| Formula | Space group | lab value | Theory | Calculated band-gap energy [eV] |
|---|---|---|---|---|
| BaPdPtBi₂ intermetallic | No. 11 | - | r²SCAN+rVV10 | 0.00 |
| YTaIr₂Sb₂ (yttrium tantalum iridium antimonide) | No. 31 | - | HSE06 | 1.45 |
| CoB4O7 | Cmcm | - | HSE06 | 5.12 |
| Sc₄Si₃ (scandium silicide) | No. 220 | - | r2SCAN | 0.00 |
| Ag₂OsCl₆ (silver osmium chloride) | No. 148 | - | HSE06 | 1.29 |
| Zr₅PdSb₃ (zirconium palladium antimonide) | No. 193 | - | r2SCAN | 0.00 |
| Na₄Rh₃VS₈ (sodium rhodium vanadium sulfide) | No. 166 | - | HSE06 | 2.05 |
| Na₂PuAlH₈ (sodium plutonium aluminum hydride) | No. 10 | - | HSE06 | 1.46 |
| C₁₆H₁₃BrFN₃O₂S | No. 2 | - | HSE06 | 2.94 |
| InSn₃Se₆ (indium tin selenide) | No. 11 | - | HSE06 | 0.00 |
| CuInTiS₃ (copper indium titanium sulfide) | No. 11 | - | HSE06 | 0.54 |
| EuSnI₄ (europium tin iodide) | No. 10 | - | HSE06 | 2.56 |
| SrAl2O4 | P21 | optical gap 6.5 eV (onset of fundamental absorption in VUV spectra) | HSE06 | 5.95 |
| RuPd₄Pt₁₅ intermetallic | No. 123 | - | r2SCAN | 0.00 |
| C₂₈H₁₈N₄O₈Zn₂ | No. 2 | - | HSE06 | 4.03 |
| TeOF₂ | No. 4 | - | HSE06 | 5.78 |
| Na₂CdInO₄ (sodium cadmium indium oxide) | No. 10 | - | HSE06 | 0.00 |
| Fr₃KCd₂F₉ (francium potassium cadmium fluoride) | No. 164 | - | r2SCAN | 0.00 |
| Li2FeAlO4 | Pc | - | HSE06 | 4.79 |
| KFeC₂O₆ | No. 148 | - | HSE06 | 3.55 |
| Nb₅Ru₆Cu intermetallic | No. 71 | - | r2SCAN | 0.00 |
| InPbBrF₂ | No. 11 | - | HSE06 | 3.21 |
| C₁₂H₁₀Na₂O₆P₂ | No. 15 | - | HSE06 | 4.01 |
| PbCsBr₂Cl | No. 63 | PbCsBr2Cl (phase not stated): band gap 2.57 eV (polycrystal) | HSE06 | 3.84 |
| Ba₂YO₄ (barium yttrium oxide) | No. 139 | - | HSE06 | 0.49 |
| Mg₂RhAu₃ intermetallic | No. 6 | - | r2SCAN | 0.00 |
| CsAmI₆ (cesium americium iodide) | No. 166 | - | HSE06 | 0.00 |
| VS₂ (vanadium sulfide) | No. 160 | - | HSE06 | 0.68 |
| CaAgZn2 | Cmcm | - | r2SCAN | 0.00 |
| Ni8Sn2Sb | Immm | - | r2SCAN | 0.00 |
| AlSBr | No. 29 | - | HSE06 | 4.95 |
| SnZrSi₂O₇ | No. 5 | - | r2SCAN | 3.49 |